Calculated properties

Hg₂GeSe₄ (I-4, #82) (+1% equibiaxial strain in (100)) was studied in LDA, where its volume per atom equals 25.4 Å³ per atom. Experimentally, unstrained Hg2GeSe4 (I-4) has a volume of 25.93 Å³/atom (diffraction).
PdCoFe₂ (R3m, #160) was studied in EAM (force field), where its volume per atom equals 12.5 Å³ per atom.
ZrMoN2 (P-6m2) (+0.75% biaxial strain in the (0001) plane) was studied in PBEsol, where its volume per atom equals 11.0 Å³ per atom.
Within PBE, B2 PtTi is found to have a volume per atom of 16.1 Å³ per atom. As measured, it has a volume of 16.26 Å³/atom (diffraction).
Within PET-MAD-S 1.6 (machine-learned potential), La2Pd2Cd (P4/mbm) is found to have a volume per atom of 24.7 Å³ per atom.
Within LDA, AgRbO (P4/nmm, #129) is found to have a volume per atom of 22.0 Å³ per atom. Measurements on AgRbO (I-4m2) find a volume of 24.55 Å³/atom (diffraction).
Al₄Cu₂NiPt (Pmmm, #47) (+2% equibiaxial strain in (001)) was studied in PBE, where its volume per atom equals 13.6 Å³ per atom.
Within PBEsol, CoPtO₂ (R-3m, #166) is found to have a volume per atom of 10.1 Å³ per atom.
Within MACE-MPA-0 (machine-learned potential), ZnCdSSe (Pmm2, #25) (+2.25% equibiaxial strain in (100)) is found to have a volume per atom of 25.6 Å³ per atom.
Within r2SCAN, La2WO6 (P212121) (+2% uniaxial strain along [010]) is found to have a volume per atom of 15.0 Å³ per atom. In the lab, unstrained La2WO6 (Pmn21) shows a volume of 15.04 Å³/atom (298 K, diffraction).
Within PBE, Ni (Fm-3m, #225) is found to have a volume per atom of 10.9 Å³ per atom. In experiments on it, the volume is 10.94 Å³/atom (293 K, diffraction).
α-Hg2MoO4 (C2/c) was studied in rev-vdW-DF2, where its volume per atom equals 16.5 Å³ per atom.